According to r²SCAN+rVV10, YSc2N3 in P-3m1 has a formation energy of -2.15 eV per atom.

According to SevenNet-l3i5 (machine-learned potential), WIrCoNi in No. 47 has a volume of 13.0 Å³ per atom.

At the rev-vdW-DF2 level, FeNbS4 in No. 10 shows a volume of 17.5 Å³ per atom.

According to MACE-MPA-0 (machine-learned potential), Mg5S3SeTe in No. 44 (remark: without LO-TO splitting) has a highest zone-center phonon of 367 cm⁻¹.

At the MACE-MPA-0 (machine-learned potential) level, NbSi3C4 in No. 156 shows a bulk modulus of 190 GPa.

At the GW (G₀W₀@PBE) level, TaN in No. 109 (+2% equibiaxial strain in (001)) shows a calculated smallest direct gap of 1.000 eV.

According to LDA (VWN), InAlPAs in No. 156 (-1% equibiaxial strain in (0001)) has a calculated smallest direct gap of 1.066 eV.

According to GW (G₀W₀@LDA), MgZrO3 in No. 99 has a calculated band gap of 3.97 eV.

At the MACE-MPA-0 (machine-learned potential) level, InScO2 in No. 194 shows a bulk modulus of 123 GPa.

At the DFT (PBE) level, Hf2ZrTiO8 in No. 8 shows an electron effective mass of 1.02 electron masses.

According to revPBE, Ba2MnHgS4 in No. 123 (+4.5% [100]/[001] shear strain) has a density of states within about 0.2 eV of the Fermi level of 0.230 states/eV per atom, a spin polarisation near the Fermi level of -71.90 % and a largest spin moment on one atom of 3.907 μB.

At the PET-OMat-S (machine-learned potential) level, a sheet of SnSiCS shows a mean in-plane Young's modulus of the sheet of 67.46 N/m.

At the rSCAN level, orthorhombic GeS in No. 62 (+3% (100) biaxial strain, out-of-plane dimension fixed) shows an electron effective mass of 0.31 electron masses.

According to AM05, NbSiO4 in No. 109 (remark: doubtful: a missing or small moment may come from starting with too little spin, or none) has a calculated band gap of 0.00 eV.

According to WC, a nanosheet of BiSbSeTe2 (remark: doubtful) has an electron affinity of 4.51 eV.

According to PET-OMat-S (machine-learned potential), Mn3FePd3Ni in No. 44 (remark: not the ground state) has a lowest optical phonon at the zone centre (negative if imaginary) of 106.1 cm⁻¹.

At the PET-OMAD-S (machine-learned potential) level, ordered Ge0.125Si0.875 in No. 25 (+4.5% [100]/[010] shear strain) (remark: without LO-TO splitting) shows a highest zone-center phonon of 499 cm⁻¹.

At the DFT (PBEsol) level, a nanosheet of WSSe (biaxial strain ε∥ = -1.5%) (remark: doubtful) shows an electron affinity of 4.04 eV.

According to PET-OMAD-S (machine-learned potential), ZrNb2 in No. 69 has a formation energy of 0.06 eV per atom.

At the DFT-LDA level, Hf2SnGeO8 in Immm (+2.4% uniaxial strain along [100], other dimensions held) shows a calculated smallest direct gap of 1.498 eV.

At the DFT (r2SCAN) level, CO2 in No. 136 shows a volume of 9.2 Å³ per atom. Measurements on CO2 (Pa-3) find a volume of 14.82 Å³/atom (150 K, diffraction).

According to CHGNet 0.3.0 (machine-learned potential), ordered Mg0.75Cd0.25O in No. 221 (at 3 GPa) has a volume of 10.7 Å³ per atom.

At the PBE+D3(BJ) level, MgZnNBr in No. 160 (at 1.5 GPa) shows a calculated smallest direct gap of 1.355 eV.

According to DFT (PBE), Nb2P5 in No. 62 has a density of states within about 0.4 eV of the Fermi level of 0.361 states/eV per atom.